formula  symmetry  system  method  computed band gap E$_g$ [eV]  measured
MnP-type WP (110) surface  Pnma, No. 62  slab thickness = 5.6 Å  DFT (PBEsol)  0.00  bulk WP (Pnma): band gap 0 eV (a metal, no gap)
Ir2Rh7  P-31m  (11-20) surface, 9.3 Å film  hybrid DFT (HSE06)  0.00  -
VMnRuCo  F-43m  (110) surface, 6.2 Å film  PBEsol+DMFT  0.00  -
ZrS2  P21/m  (100) surface, 19.2 Å film  r2SCAN+rVV10  1.39  bulk ZrS2 (P-3m1): band gap 1.82 eV
monoclinic LaScO$_4$  Cm, No. 8  -  hybrid DFT (HSE06)  5.13  -
tetragonal Cs$_2$SnCl$_3$Br (100) surface  I4mm, No. 107  slab thickness = 8.2 Å  PBEsol+D3  2.11  -
monoclinic TaMoRuCo$_2$Rh$_3$  Pm, No. 6  -  DFT (PBEsol)  0.00  -
orthorhombic CoPt$_2$Cu$_4$  Immm, No. 71  -  PBEsol+DMFT  0.00  -
W4Ir5Zn  P4/mmm  -  hybrid DFT (HSE06)  0.00  -
In5SnSb3Te  P1  -  hybrid DFT (HSE06)  0.22  -
monoclinic CdHg$_2$Zn$_2$Te$_5$  C2, No. 5  -  hybrid DFT (HSE06)  1.05  -
tetragonal TaRhNiZn (100) surface  I$\bar{4}$m2, No. 119  slab thickness = 5.8 Å  hybrid DFT (HSE06)  0.00  -
trigonal Tl$_6$AsPO$_8$  P3, No. 143  -  hybrid DFT (HSE06)  3.52  -
orthorhombic InGaS$_2$Se  Cmc2$_1$, No. 36  sheet, 1 ML  SCAN+rVV10  2.44  -
HgTeCl  P-1  sheet, 4 layers  PBEsol+D3(BJ)  0.72  -
MgLa$_2$Ga$_2$  -  (100) film, ~8 Å thick, indexed on the ordered crystal's axes, outermost Ga replaced by Sn  hybrid DFT (HSE06)  0.00  -
tetragonal Ti$_5$Ni$_3$ (110) surface  P4/mmm, No. 123  slab thickness = 6.3 Å  HISS  0.00  -
FeCoTe4  P2/m  -  HSE12  0.00  -
rhombohedral Na$_2$TaNbO$_6$  R3, No. 146  -  DD-RSH-CAM  5.29  -
Ag$_8$Ge  -  (100) film, thickness of about 9 Å, with substitution of the outermost Ag by Zn  hybrid DFT (HSE06)  0.00  -
tetragonal Na$_3$BrI$_2$  I4/mmm, No. 139  -  BLYP  3.73  -
hexagonal BaBr2  P-62m  -  DFT (PBEsol)  3.67  -
V3C  Pnma  (010) surface, 13.1 Å film  HISS  0.00  -
monoclinic VNbO$_4$ (001) surface  C2/m, No. 12  slab thickness = 6.2 Å  hybrid DFT (HSE06)  2.60  -